* ordered Hf0.5Ti0.5O2 (I-4m2, no. 119), external pressure of 3 GPa: PBEsol volume change -1.546 %
* YAl3C3 (P63/mmc): HSE06 calculated bandgap energy 0.61 eV
* La3ScGe3 (P-6m2, no. 187): LDA E_form -0.71 eV atom⁻¹
* BaCa2Sb2 (Cmc21, no. 36): PBE calculated bandgap energy 0.32 eV
* Cd2SnGeS4, nanosheet: PET-OMat-S (machine-learned potential) E_form -0.35 eV atom⁻¹
* MnSe (P63/mmc, no. 194): BLYP mean atomic volume 20.6 A^3/atom [experiment: MnSe (P63mc): volume 24.70 Å³/atom (diffraction)]
* Zr2Fe (I4/mcm, no. 140): PBEsol mean atomic volume 18.0 A^3/atom [experiment: volume 19.01 Å³/atom (diffraction)]
* ZnY6Ag (P-6m2, no. 187): SevenNet-l3i5 (machine-learned potential) lowest optical phonon frequency at Γ (imaginary shown as negative) -79.59 cm-1
* Ba3Al2Si2 (Immm, no. 71): PBE near-Fermi-level density of states (DOS, window half-width ≈ 0.2 eV) 0.445 states/eV per atom
* SnSSe (P63mc, no. 186), (0001)-plane biaxial strain: +1.5%: PBE+D3 mean atomic volume 25.7 A^3/atom
* Ag2SO4 (Fddd), on the lattice of Na2SO4: B3LYP calculated bandgap energy 3.46 eV [experiment: Ag2SO4 (Fddd): optical gap 3.86 eV (at room temperature, by diffuse reflectance, on a polycrystalline sample)]
* MoSi2-type Hf2Cu (I4/mmm): PBEsol (remark: doubtful: differences from other cells or methods may come from unequal k-meshes, smearings or other settings; without LO-TO splitting) highest phonon wavenumber at q = 0 (without LO–TO splitting) 164 cm-1
* Sr2Hg4CdIn (R-3m, no. 166): PET-MAD-S 1.6 (machine-learned potential) bulk modulus B 39 GPa
* ScInN2 (Pmn21), +1.6% uniaxial strain along [001]: r²SCAN+D3(BJ) total (electronic + ionic) dielectric constant 11.7
* ordered Al0.5Ga0.5P (P-4m2, no. 115), (001)-plane biaxial strain: -3%: WC electron effective mass m* 0.36 m0
* Y3GaC (Pm-3m, no. 221): r²SCAN mean atomic volume 22.9 A^3/atom
* Sr2HfTiO6 (Amm2, no. 38), (100)-plane biaxial strain: -1.5%: PBE mean atomic volume 13.2 A^3/atom
* TiSnSe2Te2 (Pm, no. 6): optB88-vdW (remark: doubtful) near-Fermi-level density of states (DOS, window half-width ≈ 0.2 eV) 0.369 states/eV per atom
* GeSSe, sheet: HSE06 (remark: doubtful) VBM depth below vacuum 6.52 eV
* VTaNbC3 (C2/m, no. 12), C2/m atomic arrangement with 67% mixed pairs: AM05 near-Fermi-level density of states (DOS, window half-width ≈ 0.4 eV) 0.391 states/eV per atom
* Ca6AuSiN2 (Fm-3m, no. 225): MACE-MPA-0 (machine-learned potential) bulk modulus B 56 GPa
* ordered GaSe0.25S0.75 (P3m1, no. 156), (0001)-plane biaxial strain: -0.75%: PBE+D3 harmonic mean of the directional hole effective masses 0.357 m0
* PVO4 (Cmmm, no. 65), in the PNbO4 lattice: HSE06 calculated bandgap energy 0.00 eV
* Hg3Zn3S5Se (P3m1, no. 156), +2% (0001) biaxial strain, out-of-plane dimension fixed: WC ΔE vs. the undeformed cell 7.369 meV atom⁻¹, ⟨σ_∥⟩ (tension positive) 2.436 GPa
* ordered Mg0.5Cd0.5S (R-3m, no. 166), external pressure of 4 GPa: PET-OMAD-S (machine-learned potential) mean atomic volume 17.8 A^3/atom
* Zr3Si3N8 (R3, no. 146): PET-OMat-S (machine-learned potential) G_H 73.87 GPa, VRH Young's modulus 190.1 GPa, C11 214.4 GPa, C12 87.46 GPa, C13 105.9 GPa, C33 353.6 GPa
* trigonal Cs3Sb2Cl9 (P321, no. 150): PBEsol electron effective mass m* 0.87 m0
* PdTaNbS6, nanosheet, biaxial strain ε_∥ = +2%: AM05 near-Fermi-level density of states (DOS, window half-width ≈ 0.2 eV) 0.154 states/eV per atom
* beta-CsSnI3: PBEsol calculated bandgap energy 0.56 eV
* TiTaSiGe (Pmmm, no. 47): PET-OMAD-S (machine-learned potential) (remark: without LO-TO splitting) highest phonon wavenumber at q = 0 (without LO–TO splitting) 372 cm-1
* Pt3NiSi4 (Pm), +3% biaxial strain in the (001) plane, other dimensions held: RPBE near-Fermi-level density of states (DOS, window half-width ≈ 0.2 eV) 0.288 states/eV per atom
* In2CH2 (I-4m2, no. 119): PBEsol harmonic mean of the directional hole effective masses 0.305 m0